| Formula | Space group | Case | Theory | Remark | Result | expt. |
|---|---|---|---|---|---|---|
| CoRuTaTi(110) surface | P4mm | 8.6 Å slab | DFT (LDA) | - | density of states N(E) averaged over approximately EF ± 0.2 eV 0.945 states/eV per atom; spin polarization around the Fermi energy 10.19 %; maximum atom-resolved spin moment 0.592 μB | - |
| Ag (metallic silver) | - | neutral N interstitial defect, 27-atom cell, μi = μi(pure element) | DFT (LDA) | doubtful: it includes the strain energy of another functional's geometry | defect formation energy 2.3 eV | - |
| AsNb2P | Pc | - | DFT-PBE | - | formation energy per atom -0.8 eV atom⁻¹ | - |
| B1 rubidium chloride | - | - | DFT-PBEsol | - | atomic volume 35 Å3/atom | volume = 35.60 Å³/atom (diffraction) |
| WMoTe4 | Pmmn | sheet, 2 layers | HSE06@PBE | - | calculated Eg^dir 1.489 eV | - |
| CrSi2Ti(100) surface | Imm2 | 5.9 Å slab | DFT-PBEsol | doubtful | avg. NN distance rNN 2.410 Å; distance between the top and bottom atomic planes of the slab 4.523 Å; minimum atomic pair distance r_min 2.384 Å | - |
| Mg2STe3Zn2(010) surface | Cm | 6.4 Å slab | DFT-PBE | - | calculated band gap Eg 2.0 eV | - |
| zinc-blende GeSi | - | - | DFT (LDA) | - | bulk modulus 86 GPa | - |
| rock-salt NaBr | Fm-3m | - | DFT (r2SCAN) | - | hole effective mass (harmonic mean over directions) 1.056 m_e; modulus of rigidity (Hill average) 13.66 GPa; polycrystalline Young's modulus (Hill) 34.10 GPa; C11 48.33 GPa; C12 9.68 GPa; C44 10.80 GPa | shear modulus = 11.71 GPa (rock salt, 300 K, Hill average of single-crystal elastic constants, ultrasonic pulse), Young's modulus = 28 GPa (cubic, 293 K, polycrystal average from single-crystal data), C11 = 39.7 GPa (NaCl type, single crystal, 298 K), C12 = 10.01 GPa (cubic, single crystal, 300 K), C44 = 9.9 GPa (NaCl type, single crystal, 298 K) |
| MgSiP2 (magnesium silicon diphosphide) | Pna21 | - | DFT-PBEsol | - | a 6.548 Å; unit-cell parameter b 8.052 Å; cell length c 6.324 Å; ρ 2.278 g/cm3; avg. NN distance rNN 2.311 Å; minimum atomic pair distance r_min 2.234 Å | MgSiP2 (chalcopyrite, I-42d): density = 2.296 g/cm³ (X-ray) |
| MgZnSn2O6 | R3 | neutral Sn vacancy (site 2 of 2), 40-atom cell | WC | - | total spin moment ms of the cell 4 μB; maximum atom-resolved spin moment 0.562 μB | - |
| C2SiTa(11-20) surface | P63mc | 4.8 Å slab | MACE-MPA-0 (machine-learned potential) | - | surface energy per unit area 1.8 J/m^2 | - |
| YCl (yttrium monochloride) | - | Cl-site S in a sheet, doped with 25% sulfur | DFT (LDA) | doubtful: this method may have relaxed the cell to another structure than the given one | E_vac − EF 4.3 eV | - |
| CHfN2Ti2(110) surface | I4/mmm | 8.9 Å slab | DFT (LDA) | - | E_vac − EF 3.4 eV | - |
| AsCd2PSe6 | R3 | 2D form, 1 ML | HSE06@PBE | doubtful | ionization potential 6.4 eV | - |
| S4Se2W3 | Cm | - | r2SCAN+rVV10 | doubtful | electron effective mass m* 0.52 m_e | - |
| Hf3Se8Zr | P-3m1 | neutral Hf monovacancy (site 2 of 2), 36-atom supercell | PBE+D3(BJ) | - | average outward movement of the atoms coordinating the defect site -0.134 Å; greatest distance moved by any host atom 0.140 Å | - |
| zinc-blende GaP | F-43m | - | PBEsol+D3 | - | atomic volume 20 Å3/atom | volume = 20.24 Å³/atom (diffraction) |
| ε-InSe | P-6m2 | sheet, 3 layers | rSCAN | - | electron affinity (EA) 4.6 eV | InSe (layered, R3m): electron affinity = 4.45 eV (few layers) |
| B4V3(100) surface | Immm | 7.4 Å slab | DFT (r2SCAN) | - | calculated band gap Eg 0.0 eV | - |
| NaCl-type calcium monotelluride | - | neutral Ca monovacancy, 32-atom supercell, Te-rich conditions | WC | doubtful: it includes the strain energy of another functional's geometry | defect formation energy 2.2 eV | - |
| CrSiTe3 (chromium silicon tritelluride) | - | neutral Si on the Cr site in a sheet, 30-atom supercell | LAK | doubtful: the moment doesn't fit the electron count, so bands are partly filled on this k-mesh | total spin moment ms of the cell 15.5 μB; maximum atom-resolved spin moment 3.346 μB | - |
| Nb3S4Se4Ta | P3m1 | neutral Nb monovacancy (site 1 of 3), 36-atom cell, μi = μi(pure element) | rev-vdW-DF2 | doubtful: it includes the strain energy of another functional's geometry | defect formation energy 5.5 eV | - |
| Si5Ge3 | P-43m | In substituting for Si (next to 4 Si), 20% In | DFT-PBE | - | calculated HOMO-LUMO energy gap ΔEHL 0.000 eV | - |
| InAl3O6 | Cm | - | SevenNet-0 (machine-learned potential) | - | modulus of rigidity (Hill average) 67.32 GPa; polycrystalline Young's modulus (Hill) 176.3 GPa; maximum phonon frequency at Γ (simulation cell) 775.2 cm-1; polycrystalline Poisson's ratio ν (Hill average) 0.310; longitudinal acoustic velocity (polycrystalline average) 7.402 km s⁻¹; polycrystalline transverse sound velocity 3.887 km s⁻¹ | - |
| In3AsSb2 | P3m1 | Mg substituting for In (next to 1 As and 3 Sb), 1 in 12 | DFT-PBE | - | density of states N(E) averaged over approximately EF ± 0.4 eV 0.154 states/eV per atom | - |
| GeHfO8SiTi | I-4m2 | - | DFT (r2SCAN) | doubtful: it includes the strain energy of another functional's geometry | ΔH_mix relative to HfTiSi2O8 (I-4m2) and HfTiGe2O8 (I-4m2) -5.423 meV/atom | - |
| Se4SnZr | C2/m | - | vdW-DF-cx | doubtful: it includes the strain energy of another functional's geometry | formation energy per atom -0.8 eV atom⁻¹ | - |
| Cd2HgS4Zn | P3m1 | - | DFT (LDA) | - | modulus of rigidity (Hill average) 17.39 GPa; polycrystalline Young's modulus (Hill) 48.23 GPa; C11 90.85 GPa; C12 59.26 GPa | - |
| Ba2CaWO6 (barium calcium tungsten oxide) | I4/m | neutral O monovacancy (6-fold site), 30-atom supercell | DFT (r2SCAN) | doubtful | total spin moment ms of the cell 0.224 μB; maximum atom-resolved spin moment 0.021 μB | - |
| GePt2SiTi2 | P-4m2 | Pt-site Ir, 1-in-8 replacement | r2SCAN+rVV10 | doubtful: the moment doesn't fit the electron count, so bands are partly filled on this k-mesh | total spin moment ms of the cell 0.777 μB; maximum atom-resolved spin moment 0.096 μB | - |
| C2SiZr(11-20) surface | P63mc | 6.6 Å slab | DFT-PBE | - | electron affinity (EA) 2.8 eV | - |